HSEsol gives tetragonal Sr$_{3}$Cu$_{2}$Sc$_{2}$O$_{5}$S$_{2}$ (I4/mmm) a calculated minimum direct energy gap of 3.16 eV. In the lab, it shows a band gap of 3.3 eV (polycrystal, 295 K, diffuse reflectance).

HSE06, corrected for spin-orbit coupling gives rhombohedral Tl$_{2}$O (R$\bar{3}$m) a calculated minimum direct energy gap of 1.25 eV.

HSE06 gives monoclinic YCd$_{4}$O(BO$_{3}$)$_{3}$ (Cm) (r2SCAN-optimized structure) a calculated minimum direct energy gap of 3.90 eV.

HSEsol gives PbBrF (P4/nmm) a calculated minimum direct energy gap of 3.37 eV.

LAK predicts that tetragonal Pb$_{4}$Ga$_{4}$GeS$_{12}$ (P$\bar{4}$2$_{1}$c) has a calculated minimum direct energy gap of 3.07 eV. Experiment gives it a band gap of 2.35 eV (tetragonal, approximate).

B3LYP predicts that orthorhombic Cs$_{2}$CdSn$_{3}$Se$_{8}$ (P2$_{1}$2$_{1}$2$_{1}$) (geometry from r2SCAN plus rVV10 nonlocal correlation) (remark: it relaxed far from the starting structure) has a calculated minimum direct energy gap of 2.30 eV. When it is measured, the band gap is 2.16 eV (orthorhombic).

r2SCAN+D3 predicts that ZB InP has a calculated minimum direct energy gap of 1.11 eV. In experiments on InP (F-43m), the band gap is 1.3 eV (sphalerite).

HSE06 predicts that wurtz-stannite Cu$_{2}$MgSiS$_{4}$ (r2SCAN-optimized structure) has a calculated minimum direct energy gap of 3.07 eV. Measurements on Cu2MgSiS4 (Pmn21) find a band gap of 3.2 eV (powder, UV/Vis/NIR diffuse reflectance).

LAK predicts that uvarovite (Ca$_{3}$Cr$_{2}$Si$_{3}$O$_{12}$) has a calculated minimum direct energy gap of 3.69 eV.

HSE06 gives monoclinic KClO$_{3}$ a calculated minimum direct energy gap of 7.40 eV. As measured, KClO3 (P21/m) has a band gap of 8.0 eV (reflection and photoemission yield spectra).

r2SCANh predicts that beta-SrCN$_{2}$ (r2SCAN-optimized structure) has a calculated minimum direct energy gap of 5.19 eV.

DD-r2SCANH with spin-orbit coupling gives zinc blende AlAs (r2SCAN-optimized structure) a calculated minimum direct energy gap of 3.12 eV. As measured, it has a smallest direct gap of 2.95 eV (cubic).